First-principles data

Calculations on tetragonal WO3 (tungsten(VI) oxide) (P4/nmm, tetragonal) with AM05 yield an atomic volume of 14.0 Å³/atom. In the lab, WO3 (P4/nmm) shows a volume of 13.83 Å³/atom (diffraction). Calculations on tetragonal Mn5CuGa4 (P4/mmm, tetragonal) with PET-OMat-S (machine-learned potential) yield an atomic volume of 13.4 Å³/atom. Calculations on Ga4Bi3Sb (I4mm) with MS-B86bl yield an atomic volume of 25.9 Å³/atom. With DFT (r2SCAN), we obtain for Zr4N5 (I4/m) (+1.6% biaxial strain in the (001) plane) an atomic volume of 13.3 Å³/atom. Calculations on gray arsenic with DFT-LDA yield an atomic volume of 20.5 Å³/atom. Experiment gives As (R-3m) a volume of 21.33 Å³/atom (78 K, diffraction). Calculations on HfTaMo2Ge2 (P4mm) with hybrid DFT (HSE06) yield an atomic volume of 16.6 Å³/atom. With DFT (r2SCAN), we obtain for rhombohedral BaIrRh2In4 (R-3m, rhombohedral) (+1.5% biaxial strain parallel to (11-20)) an atomic volume of 23.1 Å³/atom. With DFT (PBEsol), we obtain for hexagonal zirconium monoxide (at 15 gigapascals) an atomic volume of 11.9 Å³/atom. Measurements on ZrO (Fm-3m) at ambient pressure find a volume of 12.33 Å³/atom (diffraction). Calculations on cubic ScPt2Cd (Fm-3m, cubic) with revTPSS yield an atomic volume of 17.1 Å³/atom. With DFT (PBEsol), we obtain for PrTeCl (P4/nmm) an atomic volume of 26.2 Å³/atom. Calculations on orthorhombic NbZr2N (Immm, orthorhombic) with MACE-MPA-0 (machine-learned potential) yield an atomic volume of 17.4 Å³/atom. With DFT (PBEsol), we obtain for monoclinic TiW2NiSi4 (Pm, monoclinic) an atomic volume of 13.5 Å³/atom. With DFT (r2SCAN), we obtain for AgCuAuI2Br2 (Ama2) an atomic volume of 31.0 Å³/atom. Calculations on CoRu5Sn6 (C2/m) (-1.2% biaxial strain in the (001) plane) with DFT (r2SCAN) (remark: doubtful) yield an atomic volume of 19.2 Å³/atom. Calculations on tetragonal Ti4CrMoPt2 (P4/mmm, tetragonal) with hybrid DFT (HSE06) yield an atomic volume of 15.0 Å³/atom. Calculations on monoclinic Nb4Co3Ni3Cu2 (Pm, monoclinic) (+0.8% biaxial strain parallel to (001)) with DFT (PBEsol) yield an atomic volume of 12.7 Å³/atom.